Relaxed structures from a DFT study of Br on O's site in Sc2O3 (Ia-3)

They can include metastable forms and reference structures, such as a clean host or a free molecule. Learned potentials proposed many of the starting structures, and made any amorphous part.

A periodic cell (BrO47Sc32, charge +1), relaxed in HSE06 with forces of up to 0.22 eV/Å left:
80
Lattice="0 0 -9.8336 0 9.8336 0 9.8336 0 0" pbc="T T T"
Sc 7.314 2.089 -9.796
Sc 2.459 2.814 -9.821
Sc 4.908 4.92 -9.831
Sc 9.828 4.992 -9.778
Sc 7.358 7.03 -9.826
Sc 2.47 7.707 -9.831
Sc -0.001 9.828 -9.832
O 3.54 1.282 -8.926
O 6.281 3.618 -8.876
O 1.394 6.219 -8.887
O 8.451 8.542 -8.921
O 8.887 1.389 -8.556
O 3.991 8.417 -8.569
O 6.201 0.921 -8.468
O 0.919 3.536 -8.548
O 5.858 6.283 -8.536
O 1.293 8.876 -8.455
O 3.618 3.963 -8.438
O 8.538 5.865 -8.418
Sc 4.944 2.463 -7.77
Sc 0 7.348 -7.761
Sc 2.112 4.93 -7.38
Sc 7.03 4.898 -7.36
Sc 2.844 9.794 -7.425
Sc 7.689 9.816 -7.416
Sc 0.011 2.437 -7.035
Sc 4.917 7.351 -7.033
O 1.354 0.923 -6.377
O 4.094 1.325 -6.292
O 8.557 3.94 -6.258
O 3.632 5.843 -6.303
O 8.822 8.341 -6.284
O 6.199 8.865 -6.319
O 5.861 3.508 -6.197
O 0.937 6.318 -6.2
O 8.454 1.213 -5.905
O 1.439 3.641 -5.909
O 6.31 6.187 -5.861
O 3.53 8.522 -5.874
Sc 2.732 2.215 -5.165
Sc 9.819 9.587 -5.154
Sc 7.383 2.788 -4.891
Sc 0.004 4.916 -4.894
Sc 4.949 4.93 -4.908
Sc 2.481 7.002 -4.922
Sc 7.343 7.696 -4.92
Sc 4.938 9.789 -4.922
O 6.31 1.276 -3.974
O 3.565 3.638 -4.006
O 8.45 6.222 -3.979
O 1.408 8.549 -3.988
Br 0.76 1.66 -3.762
O 3.613 0.951 -3.602
O 3.981 6.301 -3.618
O 5.869 8.428 -3.625
O 8.566 8.895 -3.599
O 8.829 3.606 -3.496
O 6.199 3.971 -3.523
O 1.295 5.858 -3.525
Sc 4.92 2.452 -2.81
Sc 0 7.378 -2.813
Sc 7.049 0.002 -2.475
Sc 2.806 4.913 -2.456
Sc 7.694 4.971 -2.456
Sc 2.188 9.752 -2.411
Sc 4.933 7.354 -2.107
Sc 9.678 2.645 -1.755
O 6.183 5.867 -1.376
O 3.648 8.875 -1.398
O 8.506 0.977 -1.347
O 5.838 1.378 -1.299
O 3.957 3.524 -1.3
O 1.271 4.047 -1.319
O 8.88 6.348 -1.283
O 0.969 8.445 -1.299
O 6.318 8.544 -0.955
O 1.372 1.305 -0.945
O 3.521 6.2 -0.944
O 8.345 3.724 -0.802
Sc 4.93 9.821 -0.017

A periodic cell (BrO47Sc32, net moment 1 μB), relaxed in HSE06 with forces of up to 0.10 eV/Å left:
80
Lattice="0 0 -9.8336 0 9.8336 0 9.8336 0 0" pbc="T T T"
Sc 7.292 2.09 -9.773
Sc 0.009 4.988 -9.77
Sc 7.364 7.034 -9.828
Sc 2.468 7.697 -9.826
Sc 0.002 9.825 -9.821
O 3.519 1.295 -8.924
O 6.266 3.624 -8.869
O 1.402 6.208 -8.882
O 8.452 8.54 -8.912
O 3.608 4.037 -8.553
O 3.991 8.419 -8.568
O 6.193 0.918 -8.456
O 8.877 1.386 -8.55
O 0.92 3.517 -8.545
O 5.867 6.292 -8.548
O 1.296 8.867 -8.455
O 8.542 5.865 -8.416
Sc 0.02 7.338 -7.75
Sc 4.846 2.526 -7.718
Sc 7.028 4.894 -7.362
Sc 2.854 9.789 -7.414
Sc 7.682 9.821 -7.409
Sc 2.15 4.854 -7.338
Sc 0.003 2.44 -7.024
Sc 4.922 7.349 -7.033
O 1.36 0.933 -6.397
O 4.159 1.218 -6.304
O 8.54 3.95 -6.263
O 3.636 5.87 -6.312
O 8.842 8.352 -6.271
O 6.213 8.845 -6.312
O 5.902 3.502 -6.191
O 0.939 6.318 -6.192
O 8.455 1.218 -5.892
O 1.336 3.662 -5.876
O 6.308 6.179 -5.866
O 3.53 8.504 -5.866
Sc 2.785 2.287 -5.285
Sc 9.823 9.615 -5.138
Sc 7.381 2.791 -4.885
Sc 4.908 4.883 -4.948
Sc 9.825 4.921 -4.9
Sc 2.476 7.005 -4.924
Sc 7.343 7.691 -4.92
Sc 4.928 9.777 -4.908
O 6.326 1.268 -3.966
O 3.553 3.64 -3.976
O 8.439 6.227 -3.968
O 1.408 8.559 -3.984
Br 0.845 1.708 -3.763
O 3.65 0.926 -3.581
O 3.974 6.3 -3.628
O 5.886 8.412 -3.615
O 8.571 8.904 -3.591
O 8.819 3.6 -3.499
O 6.192 3.966 -3.523
O 1.284 5.865 -3.52
Sc 4.909 2.442 -2.818
Sc 0.002 7.383 -2.811
Sc 7.046 0.001 -2.467
Sc 2.805 4.911 -2.467
Sc 7.688 4.967 -2.462
Sc 2.197 9.761 -2.415
Sc 4.927 7.355 -2.114
Sc 9.667 2.62 -1.769
O 6.191 5.882 -1.392
O 3.647 8.877 -1.39
O 8.498 0.966 -1.335
O 5.836 1.381 -1.292
O 3.959 3.52 -1.322
O 1.26 4.04 -1.325
O 8.888 6.344 -1.28
O 0.97 8.443 -1.297
O 3.523 6.207 -0.96
O 1.362 1.299 -0.941
O 6.315 8.548 -0.946
O 8.345 3.718 -0.802
Sc 4.928 0.003 0
Sc 2.459 2.823 -0.005
Sc 4.914 4.916 -0.022

A periodic cell (BrO47Sc32, charge -1), relaxed in HSE06 with forces of up to 0.12 eV/Å left:
80
Lattice="0 0 -9.8336 0 9.8336 0 9.8336 0 0" pbc="T T T"
Sc 4.936 0.008 -9.817
Sc 7.283 2.086 -9.752
Sc 0.03 4.981 -9.752
Sc 7.375 7.031 -9.827
Sc 2.477 7.686 -9.812
Sc 0.01 9.821 -9.808
O 3.524 1.303 -8.92
O 6.265 3.63 -8.866
O 1.405 6.211 -8.894
O 8.464 8.53 -8.906
O 3.603 4.081 -8.622
O 5.881 6.3 -8.556
O 3.997 8.424 -8.558
O 6.211 0.888 -8.457
O 8.882 1.38 -8.539
O 0.929 3.501 -8.53
O 8.556 5.862 -8.412
O 1.305 8.864 -8.446
Sc 4.776 2.594 -7.664
Sc 0.047 7.318 -7.74
Sc 7.043 4.89 -7.36
Sc 2.865 9.8 -7.402
Sc 7.687 9.814 -7.405
Sc 2.224 4.763 -7.271
Sc 0.008 2.437 -7.011
Sc 4.934 7.353 -7.031
O 1.356 0.919 -6.391
O 4.173 1.196 -6.295
O 8.55 3.954 -6.262
O 3.636 5.933 -6.328
O 8.852 8.34 -6.261
O 6.226 8.84 -6.301
O 5.974 3.478 -6.199
O 0.944 6.31 -6.174
O 8.463 1.21 -5.882
O 6.308 6.166 -5.88
O 3.531 8.516 -5.853
O 1.285 3.64 -5.825
Sc 2.797 2.319 -5.314
Sc 9.826 9.614 -5.129
Sc 4.838 4.799 -5.035
Sc 7.389 2.787 -4.877
Sc 9.826 4.922 -4.899
Sc 2.484 7.01 -4.921
Sc 7.335 7.672 -4.92
Sc 4.928 9.778 -4.901
O 6.339 1.257 -3.957
O 8.432 6.221 -3.957
O 1.41 8.555 -3.973
O 3.533 3.617 -3.928
Br 0.868 1.691 -3.75
O 3.672 0.901 -3.551
O 3.963 6.288 -3.634
O 5.891 8.4 -3.612
O 8.573 8.895 -3.582
O 8.828 3.592 -3.489
O 6.19 3.947 -3.529
O 1.281 5.866 -3.506
Sc 4.912 2.436 -2.812
Sc 0.003 7.374 -2.801
Sc 2.812 4.908 -2.468
Sc 7.681 4.954 -2.466
Sc 7.048 9.826 -2.46
Sc 2.207 9.753 -2.405
Sc 4.925 7.344 -2.124
Sc 9.662 2.615 -1.759
O 6.201 5.888 -1.404
O 3.654 8.869 -1.38
O 8.5 0.955 -1.325
O 5.844 1.378 -1.281
O 3.973 3.514 -1.322
O 1.264 4.03 -1.32
O 8.894 6.334 -1.275
O 0.973 8.437 -1.288
O 3.533 6.208 -0.967
O 1.363 1.291 -0.93
O 6.321 8.543 -0.943
O 8.343 3.713 -0.794
Sc 2.466 2.826 -0.003
Sc 4.93 4.912 -0.035

A periodic cell (BrO47Sc32, net moment 1 μB), relaxed in HSE06 with forces of up to 0.15 eV/Å left:
80
Lattice="0 0 -9.8336 0 9.8336 0 9.8336 0 0" pbc="T T T"
Sc 7.319 2.094 -9.804
Sc 2.464 2.814 -9.818
Sc 4.909 4.925 -9.826
Sc 0 5.017 -9.755
Sc 7.381 7.041 -9.808
O 3.535 1.282 -8.923
O 6.282 3.622 -8.875
O 1.42 6.233 -8.87
O 8.467 8.559 -8.925
O 8.884 1.401 -8.577
O 3.988 8.409 -8.56
O 6.198 0.93 -8.469
O 0.919 3.543 -8.548
O 5.866 6.288 -8.534
O 1.312 8.925 -8.544
O 3.62 3.963 -8.44
O 8.543 5.876 -8.403
Sc 4.933 2.457 -7.765
Sc 0.077 7.42 -7.708
Sc 2.102 4.913 -7.37
Sc 7.037 4.91 -7.356
Sc 2.808 9.748 -7.379
Sc 7.682 9.818 -7.405
Sc 0 2.431 -7.037
Sc 4.923 7.359 -7.023
O 1.371 0.989 -6.413
O 4.085 1.333 -6.275
O 8.547 3.938 -6.254
O 3.624 5.849 -6.317
O 8.734 8.31 -6.296
O 6.185 8.884 -6.315
O 5.859 3.508 -6.196
O 0.903 6.225 -6.198
O 8.442 1.219 -5.944
O 1.432 3.629 -5.891
O 6.302 6.189 -5.855
O 3.589 8.52 -5.842
Sc 0.12 9.485 -5.26
Sc 2.707 2.207 -5.148
Sc 2.426 7.03 -4.976
Sc 7.387 2.775 -4.902
Sc 0.001 4.897 -4.886
Sc 4.935 4.936 -4.909
Sc 7.349 7.703 -4.906
Sc 4.941 9.794 -4.916
O 6.316 1.28 -3.966
O 3.557 3.643 -4.003
O 8.44 6.202 -3.972
O 1.444 8.531 -3.928
Br 0.681 1.581 -3.787
O 3.605 0.963 -3.588
O 3.981 6.309 -3.623
O 5.864 8.441 -3.614
O 8.568 8.852 -3.585
O 8.822 3.597 -3.489
O 6.194 3.975 -3.52
O 1.287 5.853 -3.531
Sc 4.918 2.456 -2.809
Sc 9.83 7.381 -2.807
Sc 2.807 4.933 -2.468
Sc 7.691 4.971 -2.452
Sc 7.066 9.826 -2.481
Sc 2.183 9.757 -2.411
Sc 4.931 7.359 -2.11
Sc 9.697 2.656 -1.769
O 8.503 0.992 -1.362
O 6.186 5.873 -1.368
O 3.65 8.882 -1.394
O 5.834 1.38 -1.298
O 3.96 3.533 -1.301
O 1.276 4.065 -1.317
O 8.882 6.347 -1.275
O 0.963 8.447 -1.305
O 1.375 1.324 -0.961
O 3.528 6.205 -0.947
O 6.322 8.547 -0.947
O 8.36 3.73 -0.798
Sc 9.829 0.004 -0.017
Sc 2.468 7.718 -0.006
Sc 4.921 9.826 -0.006

A periodic cell (BrO47Sc32, charge +5), relaxed in DD-RSH-CAM:
80
Lattice="0 0 -9.8336 0 9.8336 0 9.8336 0 0" pbc="T T T"
Sc 4.952 0.01 -9.819
Sc 9.825 0.017 -9.815
Sc 7.357 2.122 -9.771
Sc 0.012 4.922 -9.819
Sc 4.926 4.933 -9.818
Sc 2.506 7.68 -9.771
O 3.559 1.34 -8.97
O 6.311 3.639 -8.877
O 1.372 6.214 -8.874
O 8.452 8.531 -8.934
O 0.971 3.535 -8.539
O 8.509 5.807 -8.47
O 5.851 6.316 -8.522
O 3.989 8.489 -8.529
O 6.222 0.943 -8.444
O 8.885 1.355 -8.413
O 3.623 3.999 -8.443
O 1.266 8.912 -8.162
Sc 4.967 2.522 -7.765
Sc 9.735 7.259 -7.85
Sc 2.966 0.113 -7.505
Sc 7.682 9.733 -7.465
Sc 7.021 4.909 -7.375
Sc 2.17 4.975 -7.396
Sc 0.079 2.562 -7.063
Sc 4.905 7.358 -7.054
O 4.074 1.404 -6.268
O 8.548 3.927 -6.263
O 3.656 5.874 -6.258
O 8.87 8.422 -6.276
O 6.145 8.887 -6.294
O 1.372 1.04 -6.227
O 5.856 3.563 -6.189
O 0.981 6.57 -6.154
O 1.418 3.734 -5.873
O 6.325 6.221 -5.865
O 3.28 8.596 -5.856
Sc 0.995 8.882 -5.878
O 8.399 1.233 -5.588
Sc 2.701 2.267 -5.114
Sc 7.31 7.696 -4.976
Sc 4.894 0.002 -4.896
Sc 0.003 4.963 -4.906
Sc 4.967 4.951 -4.891
Sc 7.272 2.932 -4.839
Sc 2.607 6.896 -4.803
Br 9.34 0.519 -4.365
O 6.207 1.34 -3.951
O 3.58 3.677 -3.977
O 8.499 6.322 -3.925
O 1.398 8.532 -3.888
O 3.421 1.024 -3.604
O 8.959 3.537 -3.602
O 4.048 6.285 -3.56
O 5.881 8.483 -3.611
O 8.453 9.127 -3.6
O 6.235 4.016 -3.495
O 1.33 5.841 -3.501
Sc 4.872 2.51 -2.782
Sc 0.118 7.27 -2.718
Sc 6.877 0.091 -2.351
Sc 2.838 4.915 -2.399
Sc 7.729 4.984 -2.422
Sc 2.239 9.723 -2.339
Sc 4.965 7.363 -2.075
Sc 9.72 2.591 -1.963
O 1.278 3.997 -1.36
O 6.231 5.873 -1.362
O 3.673 8.873 -1.355
O 8.51 0.952 -1.332
O 5.821 1.425 -1.262
O 3.966 3.564 -1.283
O 8.916 6.304 -1.269
O 0.989 8.437 -1.183
O 1.353 1.308 -1.133
O 8.434 3.647 -0.899
O 3.544 6.228 -0.905
O 6.306 8.561 -0.924
Sc 2.477 2.84 -0.033
Sc 7.347 7.013 -0.01

A periodic cell (BrO47Sc32, charge +3), relaxed in DD-RSH-CAM with forces of up to 0.11 eV/Å left:
80
Lattice="0 0 -9.8336 0 9.8336 0 9.8336 0 0" pbc="T T T"
Sc 7.283 2.078 -9.802
Sc 2.522 2.824 -9.809
Sc 4.908 4.927 -9.82
Sc 0.013 5.02 -9.777
Sc 7.35 7.048 -9.801
Sc 2.48 7.696 -9.804
Sc 4.927 9.814 -9.83
Sc 9.817 9.757 -9.796
O 3.546 1.289 -8.908
O 6.286 3.616 -8.884
O 1.394 6.226 -8.872
O 8.442 8.531 -8.885
O 8.893 1.389 -8.568
O 0.927 3.526 -8.577
O 6.207 0.924 -8.466
O 5.862 6.287 -8.534
O 3.978 8.434 -8.548
O 3.626 3.97 -8.446
O 8.545 5.864 -8.414
O 1.284 8.883 -8.424
Sc 4.942 2.456 -7.784
Sc 9.83 7.361 -7.749
Sc 7.03 4.912 -7.376
Sc 2.149 4.95 -7.4
Sc 2.827 9.805 -7.401
Sc 7.673 9.805 -7.404
Sc 0.01 2.451 -7.061
Sc 4.918 7.361 -7.034
O 1.357 0.961 -6.262
O 4.097 1.335 -6.287
O 3.64 5.86 -6.279
O 8.82 8.341 -6.256
O 6.194 8.869 -6.283
O 5.835 3.52 -6.22
O 8.543 3.93 -6.232
O 0.961 6.355 -6.21
O 8.446 1.214 -5.902
O 1.435 3.684 -5.936
O 6.319 6.194 -5.869
O 3.522 8.531 -5.868
Sc 2.769 2.277 -5.196
Sc 9.782 9.593 -5.126
Sc 7.257 2.713 -5.023
Sc 0.046 5.037 -5.022
Sc 4.968 4.965 -4.902
Sc 2.504 7.037 -4.905
Sc 7.325 7.681 -4.902
Sc 4.899 9.77 -4.922
O 6.219 1.262 -3.985
O 3.627 3.667 -4.003
O 8.456 6.12 -3.943
O 1.375 8.633 -3.948
Br 0.548 2.011 -3.826
O 3.406 1.027 -3.613
O 9.094 3.209 -3.595
O 1.295 5.878 -3.554
O 3.986 6.311 -3.609
O 5.851 8.434 -3.613
O 8.545 8.864 -3.589
O 6.353 3.92 -3.545
Sc 4.915 2.465 -2.805
Sc 9.831 7.373 -2.789
Sc 2.813 4.932 -2.452
Sc 7.022 9.821 -2.465
Sc 7.653 5.004 -2.359
Sc 2.194 9.726 -2.346
Sc 4.925 7.365 -2.097
Sc 9.771 2.521 -1.502
O 6.194 5.869 -1.375
O 3.649 8.873 -1.384
O 8.511 0.934 -1.33
O 5.83 1.364 -1.309
O 3.979 3.547 -1.308
O 1.29 4.023 -1.32
O 8.866 6.348 -1.266
O 0.97 8.412 -1.268
O 1.404 1.256 -0.921
O 8.362 3.712 -0.85
O 3.533 6.207 -0.937
O 6.306 8.538 -0.947

A periodic cell (BrO47Sc32, charge +2, net moment 1 μB), relaxed in DD-RSH-CAM:
80
Lattice="0 0 -9.8336 0 9.8336 0 9.8336 0 0" pbc="T T T"
Sc 7.296 2.079 -9.797
Sc 2.498 2.823 -9.815
Sc 4.906 4.922 -9.828
Sc 0.01 5.009 -9.773
Sc 7.354 7.043 -9.813
Sc 2.472 7.706 -9.828
Sc 9.823 9.787 -9.811
O 3.546 1.288 -8.917
O 6.279 3.614 -8.883
O 1.395 6.226 -8.88
O 8.45 8.532 -8.903
O 8.889 1.384 -8.566
O 0.928 3.533 -8.564
O 3.982 8.428 -8.565
O 6.202 0.922 -8.472
O 3.625 3.968 -8.45
O 5.864 6.281 -8.54
O 8.541 5.87 -8.421
O 1.292 8.875 -8.449
Sc 4.94 2.457 -7.778
Sc 0.002 7.355 -7.755
Sc 2.137 4.936 -7.393
Sc 7.034 4.904 -7.375
Sc 2.835 9.799 -7.416
Sc 7.679 9.806 -7.413
Sc 0.017 2.436 -7.054
Sc 4.918 7.357 -7.039
O 1.353 0.934 -6.333
O 4.09 1.33 -6.29
O 8.556 3.93 -6.261
O 3.638 5.855 -6.291
O 8.826 8.341 -6.27
O 6.201 8.859 -6.3
O 5.856 3.512 -6.215
O 0.951 6.328 -6.208
O 8.439 1.208 -5.925
O 1.451 3.658 -5.935
O 6.314 6.187 -5.873
O 3.533 8.524 -5.876
Sc 2.742 2.231 -5.168
Sc 9.8 9.596 -5.139
Sc 7.318 2.736 -4.983
Sc 0.04 4.974 -4.977
Sc 4.962 4.942 -4.909
Sc 2.496 7.021 -4.916
Sc 7.337 7.68 -4.914
Sc 4.92 9.778 -4.921
O 6.273 1.267 -3.982
O 3.604 3.645 -4.007
O 8.454 6.157 -3.957
O 1.391 8.591 -3.976
Br 0.637 1.835 -3.79
O 3.542 0.976 -3.609
O 3.986 6.3 -3.616
O 5.865 8.429 -3.62
O 8.555 8.867 -3.597
O 8.87 3.486 -3.547
O 6.285 3.951 -3.54
O 1.299 5.866 -3.547
Sc 4.923 2.453 -2.814
Sc 0.003 7.373 -2.807
Sc 2.812 4.92 -2.458
Sc 7.039 9.825 -2.473
Sc 7.665 4.994 -2.383
Sc 2.18 9.76 -2.397
Sc 4.922 7.366 -2.108
Sc 9.736 2.565 -1.604
O 6.194 5.87 -1.378
O 3.634 8.882 -1.4
O 8.504 0.948 -1.327
O 5.838 1.367 -1.311
O 3.97 3.537 -1.311
O 1.285 4.036 -1.312
O 8.871 6.345 -1.277
O 0.968 8.438 -1.296
O 6.303 8.537 -0.955
O 1.38 1.288 -0.927
O 3.533 6.207 -0.946
O 8.359 3.718 -0.821
Sc 4.923 9.819 -0.015

A periodic cell (BrO47Sc32, charge +1), relaxed in DD-RSH-CAM with forces of up to 0.17 eV/Å left:
80
Lattice="0 0 -9.8336 0 9.8336 0 9.8336 0 0" pbc="T T T"
Sc 7.316 2.089 -9.799
Sc 2.464 2.814 -9.818
Sc 4.908 4.918 -9.831
Sc 9.831 4.995 -9.774
Sc 7.36 7.033 -9.83
Sc 2.468 7.703 -9.828
Sc 0.001 9.826 -9.83
O 3.547 1.284 -8.922
O 6.278 3.615 -8.876
O 1.39 6.22 -8.881
O 8.456 8.539 -8.918
O 8.884 1.383 -8.554
O 3.986 8.425 -8.566
O 6.205 0.925 -8.474
O 0.921 3.541 -8.544
O 5.863 6.279 -8.536
O 1.297 8.873 -8.461
O 3.617 3.963 -8.445
O 8.535 5.871 -8.423
Sc 4.943 2.465 -7.77
Sc 0.002 7.35 -7.758
Sc 2.114 4.927 -7.378
Sc 7.03 4.898 -7.36
Sc 2.839 9.796 -7.422
Sc 7.691 9.816 -7.417
Sc 0.014 2.431 -7.035
Sc 4.916 7.353 -7.036
O 1.355 0.921 -6.37
O 4.09 1.327 -6.294
O 8.557 3.936 -6.254
O 3.631 5.848 -6.299
O 8.82 8.344 -6.287
O 6.203 8.863 -6.315
O 5.867 3.514 -6.202
O 0.939 6.309 -6.203
O 8.454 1.215 -5.91
O 1.44 3.636 -5.912
O 6.303 6.19 -5.865
O 3.54 8.521 -5.876
Sc 2.735 2.216 -5.165
Sc 9.81 9.585 -5.155
Sc 7.384 2.79 -4.889
Sc 0.005 4.915 -4.893
Sc 4.948 4.927 -4.911
Sc 2.479 7.005 -4.925
Sc 7.34 7.692 -4.919
Sc 4.938 9.792 -4.924
O 6.306 1.281 -3.971
O 3.573 3.635 -4.007
O 8.455 6.223 -3.978
O 1.398 8.546 -3.988
Br 0.755 1.665 -3.75
O 3.611 0.95 -3.603
O 3.978 6.295 -3.618
O 5.869 8.434 -3.625
O 8.56 8.887 -3.604
O 8.827 3.614 -3.492
O 6.201 3.971 -3.528
O 1.298 5.859 -3.532
Sc 4.919 2.453 -2.812
Sc 0 7.376 -2.814
Sc 7.048 0.002 -2.476
Sc 2.804 4.915 -2.455
Sc 7.691 4.972 -2.457
Sc 2.189 9.748 -2.409
Sc 4.93 7.355 -2.111
Sc 9.682 2.64 -1.754
O 6.185 5.872 -1.371
O 3.643 8.871 -1.392
O 8.503 0.979 -1.34
O 5.841 1.374 -1.303
O 3.954 3.53 -1.306
O 1.27 4.042 -1.309
O 8.879 6.34 -1.286
O 0.973 8.448 -1.304
O 6.309 8.541 -0.958
O 1.368 1.308 -0.938
O 3.527 6.203 -0.945
O 8.357 3.72 -0.803
Sc 4.928 9.822 -0.019

A periodic cell (BrO47Sc32, net moment 1 μB), relaxed in DD-RSH-CAM with forces of up to 0.21 eV/Å left:
80
Lattice="0 0 -9.8336 0 9.8336 0 9.8336 0 0" pbc="T T T"
Sc 4.928 0.004 -9.83
Sc 7.291 2.093 -9.776
Sc 0.009 4.989 -9.769
Sc 7.363 7.038 -9.824
Sc 2.467 7.693 -9.826
Sc 0.004 9.826 -9.822
O 3.526 1.301 -8.917
O 6.261 3.621 -8.866
O 1.398 6.209 -8.88
O 8.46 8.537 -8.908
O 3.604 4.035 -8.565
O 3.986 8.424 -8.564
O 6.197 0.921 -8.461
O 8.871 1.378 -8.549
O 0.926 3.523 -8.541
O 5.87 6.283 -8.544
O 1.299 8.862 -8.463
O 8.539 5.87 -8.42
Sc 4.845 2.529 -7.716
Sc 0.023 7.337 -7.748
Sc 7.031 4.893 -7.361
Sc 2.848 9.79 -7.414
Sc 7.681 9.82 -7.41
Sc 2.153 4.851 -7.336
Sc 0.001 2.438 -7.033
Sc 4.922 7.349 -7.036
O 1.362 0.942 -6.399
O 4.16 1.21 -6.305
O 8.536 3.942 -6.257
O 3.632 5.875 -6.307
O 8.839 8.353 -6.277
O 6.217 8.841 -6.305
O 5.907 3.506 -6.194
O 0.942 6.31 -6.195
O 8.461 1.219 -5.896
O 1.324 3.658 -5.878
O 6.301 6.181 -5.87
O 3.538 8.501 -5.87
Sc 2.792 2.3 -5.301
Sc 9.823 9.612 -5.144
Sc 7.382 2.788 -4.882
Sc 4.908 4.882 -4.948
Sc 9.82 4.923 -4.9
Sc 2.474 7.009 -4.926
Sc 7.343 7.687 -4.919
Sc 4.928 9.774 -4.903
O 6.323 1.269 -3.961
O 3.559 3.636 -3.974
O 8.442 6.23 -3.962
O 1.401 8.554 -3.98
Br 0.858 1.707 -3.761
O 3.65 0.927 -3.582
O 3.971 6.294 -3.627
O 5.891 8.414 -3.611
O 8.568 8.9 -3.6
O 8.815 3.609 -3.494
O 6.195 3.965 -3.529
O 1.285 5.866 -3.526
Sc 4.908 2.438 -2.817
Sc 0.002 7.382 -2.809
Sc 2.802 4.915 -2.467
Sc 7.685 4.968 -2.459
Sc 7.048 9.832 -2.466
Sc 2.204 9.757 -2.413
Sc 4.925 7.356 -2.117
Sc 9.663 2.629 -1.76
O 6.196 5.89 -1.386
O 3.646 8.872 -1.38
O 8.496 0.971 -1.331
O 5.84 1.372 -1.295
O 3.954 3.527 -1.33
O 1.264 4.039 -1.317
O 8.881 6.341 -1.281
O 0.974 8.448 -1.302
O 3.531 6.208 -0.963
O 1.354 1.303 -0.943
O 6.306 8.544 -0.948
O 8.345 3.721 -0.796
Sc 2.458 2.82 -0.007
Sc 4.915 4.916 -0.025

A periodic cell (BrO47Sc32, charge -1), relaxed in DD-RSH-CAM with forces of up to 0.22 eV/Å left:
80
Lattice="0 0 -9.8336 0 9.8336 0 9.8336 0 0" pbc="T T T"
Sc 4.937 0.008 -9.816
Sc 7.279 2.086 -9.753
Sc 0.03 4.983 -9.753
Sc 7.375 7.035 -9.826
Sc 2.473 7.684 -9.815
Sc 0.01 9.819 -9.81
O 3.532 1.309 -8.912
O 6.259 3.625 -8.861
O 1.395 6.217 -8.898
O 8.47 8.527 -8.902
O 3.601 4.078 -8.631
O 5.885 6.293 -8.553
O 3.991 8.43 -8.556
O 6.219 0.882 -8.466
O 8.877 1.372 -8.541
O 0.935 3.507 -8.528
O 1.309 8.861 -8.454
O 8.552 5.863 -8.417
Sc 4.774 2.597 -7.659
Sc 0.048 7.316 -7.74
Sc 7.045 4.889 -7.359
Sc 2.859 9.801 -7.401
Sc 7.688 9.812 -7.405
Sc 2.23 4.758 -7.271
Sc 0.005 2.435 -7.019
Sc 4.934 7.355 -7.035
O 1.357 0.927 -6.391
O 4.17 1.192 -6.293
O 8.546 3.947 -6.256
O 3.633 5.937 -6.322
O 8.848 8.341 -6.269
O 6.228 8.837 -6.293
O 5.975 3.484 -6.199
O 0.948 6.303 -6.178
O 8.469 1.213 -5.886
O 6.301 6.17 -5.884
O 3.541 8.514 -5.855
O 1.275 3.637 -5.828
Sc 2.802 2.332 -5.323
Sc 9.822 9.609 -5.135
Sc 4.843 4.804 -5.03
Sc 7.389 2.784 -4.875
Sc 9.821 4.926 -4.9
Sc 2.478 7.015 -4.922
Sc 7.337 7.67 -4.919
Sc 4.93 9.777 -4.895
O 6.337 1.258 -3.952
O 8.434 6.225 -3.952
O 1.402 8.553 -3.969
O 3.54 3.616 -3.926
Br 0.877 1.694 -3.736
O 3.957 6.285 -3.633
O 5.897 8.403 -3.609
O 8.569 8.89 -3.589
O 3.674 0.898 -3.545
O 8.823 3.6 -3.485
O 6.194 3.944 -3.534
O 1.281 5.867 -3.512
Sc 4.912 2.433 -2.812
Sc 0.003 7.373 -2.8
Sc 2.809 4.913 -2.467
Sc 7.68 4.955 -2.465
Sc 7.051 9.825 -2.459
Sc 2.213 9.749 -2.4
Sc 4.924 7.345 -2.126
Sc 9.664 2.618 -1.76
O 6.206 5.893 -1.4
O 3.652 8.863 -1.369
O 8.498 0.962 -1.319
O 5.846 1.37 -1.287
O 3.969 3.521 -1.33
O 1.268 4.027 -1.312
O 8.886 6.33 -1.279
O 0.976 8.441 -1.294
O 3.543 6.21 -0.969
O 1.356 1.294 -0.928
O 6.314 8.539 -0.948
O 8.349 3.709 -0.792
Sc 2.466 2.822 -0.006
Sc 4.933 4.912 -0.038
